| compound | space group | theory | result | lab value |
|---|---|---|---|---|
| Al1 Mn2 Nb1 | Fm-3m | r2SCAN | maximum on-site magnetic moment 3.30 μ_B; saturation magnetization 1.01 T; unsigned degree of spin polarisation at E_F 2 %; energy gain of the FM state over the most stable alternative spin configuration 120 meV per magnetic atom | - |
| Bi8 Gd3 Mg8 | R-3m | r²SCAN+rVV10 | maximum on-site magnetic moment 7.13 μ_B; saturation magnetization 0.15 T; unsigned degree of spin polarisation at E_F 9 % | - |
| Cr1 Ga1 Se2 | Fd-3m | PBE | maximum on-site magnetic moment 2.99 μ_B; saturation magnetization 0.43 T; unsigned degree of spin polarisation at E_F 68 %; energy gain of the FM state over the most stable alternative spin configuration 5 meV per magnetic atom | - |
| Mn3 O10 V7 | P2/m | r²SCAN+rVV10 | maximum on-site magnetic moment 4.11 μ_B; saturation magnetization 0.00 T; energy gain of the FM state over the most stable alternative spin configuration -326 meV per magnetic atom | - |
| Mn1 Ni1 Sn4 | I4/mcm | r²SCAN+rVV10 | maximum on-site magnetic moment 3.81 μ_B; saturation magnetization 0.00 T; unsigned degree of spin polarisation at E_F 0.0 %; energy gain of the FM state over the most stable alternative spin configuration -121 meV per magnetic atom | - |
| Ni1 Se4 V2 | C2/m | r2SCAN | maximum on-site magnetic moment 1.83 μ_B; saturation magnetization 0.00 T; unsigned degree of spin polarisation at E_F 0.0 %; energy gain of the FM state over the most stable alternative spin configuration -20 meV per magnetic atom | - |
| Al8 Fe4 Sc1 | I4/mmm | r2SCAN | maximum on-site magnetic moment 1.92 μ_B; saturation magnetization 0.42 T; unsigned degree of spin polarisation at E_F 44 %; energy gain of the FM state over the most stable alternative spin configuration 10 meV per magnetic atom | ordered moment = 1.23 μB (single crystal, for Fe, 8 K, single-crystal neutron diffraction) |
| Li1 Mn2 O6 Ru1 | R3 | r2SCAN | maximum on-site magnetic moment 3.39 μ_B; saturation magnetization 0.12 T; energy gain of the FM state over the most stable alternative spin configuration -134 meV per magnetic atom | - |